Crystal  Symmetry  System  Functional  Remark  Ionization energy [eV]  measured
MgSnN2  R3m  (11-20) surface, 5.1 Å film  r²SCAN  -  5.0  -
rhombohedral ordered In0.2Ga0.8As0.8Sb0.2  R3m  (11-20) face, 4.1-Å-thick slab  PBE+D3(BJ)  -  5.0  -
In4GaP5  R3m  (11-20) surface, 8.3 Å film  GGA-PBE  -  5.3  -
rhombohedral BiSbSe2Te  R3m  2D sheet, 1-layer slab  DFT-LDA  -  5.8  -
Ge3C  P3m1  (11-20) surface, 7.1 Å film  GGA-PBE  -  4.4  -
orthorhombic antimony selenide  Pnma  2D sheet, 2-layer slab  PBE+D3(BJ)  -  5.0  Sb2Se3 (orthorhombic, Pbnm setting, Pnma): ionisation energy 5.13 eV ((100) face, XPS valence band edge and secondary electron cut-off)
tetragonal ordered Al0.5Ga0.5N  P-4m2  (100) face, 4.7-Å-thick slab  GGA-PBE  -  5.3  -
trigonal ordered HgS0.5Se0.5  P3m1  (11-20) face, 8.7-Å-thick slab  PBEsol+D3  -  5.7  -
orthorhombic ordered InTe0.5S0.5  Pmn21  (110) face, 7.8-Å-thick slab  GGA-PBE  -  5.4  -
monoclinic ordered In0.5Sc0.5N  Cm  (010) face, 5.3-Å-thick slab  r²SCAN+D3(BJ)-ATM  -  4.5  -
Cd2Hg2S3Se  P3m1  (11-20) surface, 4.3 Å film  GGA-PBEsol  -  5.8  -
aluminum nitride  -  (10-10) face, 13.5-Å-thick slab  rSCAN  -  5.9  AlN (P63mc): ionisation energy 9.5 eV (air-exposed epitaxial film, unchanged after sputter and anneal, synchrotron ARUPS)
monoclinic SnGeSi  Cm  (010) face, d_slab = 8.4 Å, hydrogen termination  HSE  -  5.0  -
tetragonal bismuth oxyiodide  -  2D sheet, 2-layer slab  PBE+D3  -  6.3  -
Sc4InN5  I4/mmm  (110) surface, 4.5 Å film  r²SCAN+D3(BJ)-ATM  -  3.8  -
rhombohedral ordered AlSe0.5S0.5  R3m  2D sheet, 1-layer slab  PBEsol+D3  doubtful  6.1  -
In2GaAs3  -  (11-20) slab, slab thickness ca. 11 Å, Miller indices {110} in the underlying cubic lattice, P substitution at the outermost As positions  HSE06@PBE  -  5.4  -
wurtzite mercury telluride  -  (10-10) face, 16.0-Å-thick slab  PBEsol+D3  -  4.9  HgTe (F-43m): ionisation energy 5.5 eV (photoelectric threshold)
orthorhombic Na2LiN3O6  Imm2  (010) face, 5.1-Å-thick slab  HSE06@PBE  -  6.3  -
wurtzite GaSb  P63mc  (10-10) surface, 3.7 Å film  r²SCAN  -  5.1  GaSb (F-43m): ionisation energy 4.76 eV
orthorhombic Ga2AlAs3  Imm2  (010) face, 18.1-Å-thick slab  MS2  -  5.3  -
orthorhombic ordered Sn0.5Si0.5O2  Cmmm  (010) face, 6.4-Å-thick slab  WC  -  7.6  -
stishovite (silica)  P42/mnm  (001) face, 4.0-Å-thick slab  GGA-PBEsol  -  6.9  SiO2 (amorphous): ionisation energy 9.4 eV
rocksalt tin selenide  -  (110) face, 4.2-Å-thick slab  HSE  -  5.2  SnSe (orthorhombic (GeS-type, Pnma)): ionisation energy 4.92 eV ((100) face, XPS secondary cut-off)
rhombohedral lithium indium oxide  R-3m  (11-20) face, 7.9-Å-thick slab  GGA-PBEsol  -  5.4  -
monoclinic HfSSe  C2/m  2D sheet, 3-layer slab  DFT-LDA  -  5.9  -
Ga2TeSe  P3m1  sheet, 3 layers  r²SCAN+D3(BJ)  doubtful  4.6  -
AlBN2  P3m1  (11-20) surface, 4.3 Å film  LAK  -  5.1  -
trigonal Sn3SSe2  P-3m1  (10-10) face, 7.2-Å-thick slab  DFT-LDA  -  5.2  -
AlAs  -  (110) film, about 14 Å thick, with P for the outermost As  GGA-PBE  -  5.3  -
trigonal In3P2As  P3m1  (11-20) face, 8.4-Å-thick slab  revTPSS  -  5.1  -
rocksalt rubidium bromide  Fm-3m  (001) face, 10.2-Å-thick slab  GGA-PBE  -  5.8  -